Computed values

Crystal & Symmetry & System & measured & Functional & Remark & Result \\
\hline
trigonal Hf2SnS6 & P-31m, No. 162 & two-dimensional (2D) nanosheet, 1-layer-thick film & - & HSE12s & - & theoretical bandgap energy 1.7 eV \\
TaGeSb & - & (100) film, about 7 Å thick (on the ordered crystal's own axes), with Nb for the outermost Ta & - & DFT-r2SCAN & - & theoretical bandgap energy 0.0 eV \\
monoclinic SnGe2 & C2/m, No. 12 & (100) facet, slab thickness 12.6 Å, H-passivated & - & DFT-r2SCAN & - & electron affinity 4.0 eV \\
Fe5Co6Al & - & (001) thin film, thickness ≈ 12 Å, indexed as {110} in the underlying cubic cell, Cu substituted for the outermost Co & - & DFT-PBEsol & - & mean nearest-neighbour distance 2.390 Å; separation of the outermost nuclei along the surface normal 10.19 Å; separation between a replacement atom and the closest atom in the rest of the thin film 2.424 Å \\
Zr2Ta3Ge4 & P21/c & (010) surface, 6.9 Å film & - & DFT-r2SCAN & - & specific surface energy 2.3 J/m² \\
rhombohedral In3GaP2As2 & R3m, No. 160 & phosphorus-site selenium (SeP) (site 1 of 4), 1 out of 12 & - & PET-OMAD-S (machine-learned potential) & - & energy of substitution -0.4 eV \\
monoclinic Ta3ReS6Se2 & Cm, No. 8 & selenium-site phosphorus (PSe), 1 out of 4 & - & r2SCAN+D3(BJ) & - & density of states N(E) averaged over approximately EF ± 0.4 eV 0.316 states/eV per atom \\
orthorhombic NbFeGe & Pnma, No. 62 & (001) facet, 10.5 Å thick film & - & DFT-r2SCAN & - & net magnetization 0.9 μB/atom \\
trigonal BiGaTeO6 & P312, No. 149 & (11-20) facet, 5.2 Å thick film & bulk BiGaTeO6 (P312): band gap = 3.49 eV (298 K, UV-vis diffuse reflectance) & DFT-HSE06 & - & theoretical Eg^dir 3.822 eV \\
tetragonal FeCoPt4Ni4 & P4mm, No. 99 & - & - & PET-OMat-S (machine-learned potential) & - & average volume per atom 13 A^3/atom \\
monoclinic CuGeO3 & P21/c, No. 14 & (010) facet, 10.1 Å thick film & - & DFT-PBEsol & doubtful: two programs disagree under PBEsol & maximum site-projected spin moment 0.609 μB \\
tetragonal Ti5S4 & I4/m, No. 87 & - & - & MS1 & doubtful: it includes the strain energy of another functional's geometry & heat of formation -1.3 eV atom⁻¹ \\
monoclinic CaMgSn2P4O16 & C2/m, No. 12 & - & - & r2SCAN+rVV10 & - & heat of formation -2.6 eV atom⁻¹ \\
Ti5Te & Cmmm & (100) surface, 8.1 Å film & - & DFT-r2SCAN & - & specific surface energy 1.5 J/m² \\
tetragonal Cr4ZnGaS8 & I-4m2, No. 119 & neutral zinc-on-sulfur antisite defect (ZnS) (next to 3 Cr and 1 Zn), 28-atom supercell, referenced to the pure elements & - & MACE-MPA-0 (machine-learned potential) & - & defect formation energy 3.0 eV \\
trigonal Sr2Zn6In & P-3m1, No. 164 & - & - & DFT-PBEsol & - & density of states N(E) averaged over approximately EF ± 0.4 eV 0.446 states/eV per atom \\
orthorhombic Ta5Nb3N8 & Amm2, No. 38 & - & - & DFT-PBEsol & - & average volume per atom 10 A^3/atom \\
rhombohedral Ta3W3Mo & R3m, No. 160 & neutral tantalum vacancy (VTa) (next to 2 Ta and 6 W), 28-atom supercell, referenced to the pure elements & - & SCAN+rVV10 & doubtful: it includes the strain energy of another functional's geometry & defect formation energy 4.4 eV \\
tetragonal ZrPd5Zn4 & P4/mmm, No. 123 & - & - & HSEsol & - & density of states N(E) averaged over approximately EF ± 0.2 eV 0.368 states/eV per atom \\
orthorhombic Sc4HfN5 & Immm, No. 71 & - & - & DFT-PBEsol & - & minimum optical phonon frequency ω_min at the Γ point (imaginary modes negative) 135.5 cm⁻¹ \\
Ca2Pd2Au3 & C2/m & (001) surface, 19.2 Å film & - & SevenNet-l3i5 (machine-learned potential) & - & specific surface energy 0.7 J/m² \\
tetragonal CaSn2S3 & I4/mmm, No. 139 & (110) facet, 11.4 Å thick film & - & optPBE-vdW & - & IP 4.5 eV \\
orthorhombic ZrSb & Cmcm, No. 63 & (010) facet, 5.2 Å thick film & - & DFT (LDA) & - & work function Φ 4.8 eV \\
tetragonal BaPdGeSi2 & I4mm, No. 107 & neutral palladium vacancy (VPd), 45-atom simulation cell & - & DFT-r2SCAN & - & density of states N(E) averaged over approximately EF ± 0.4 eV 0.352 states/eV per atom \\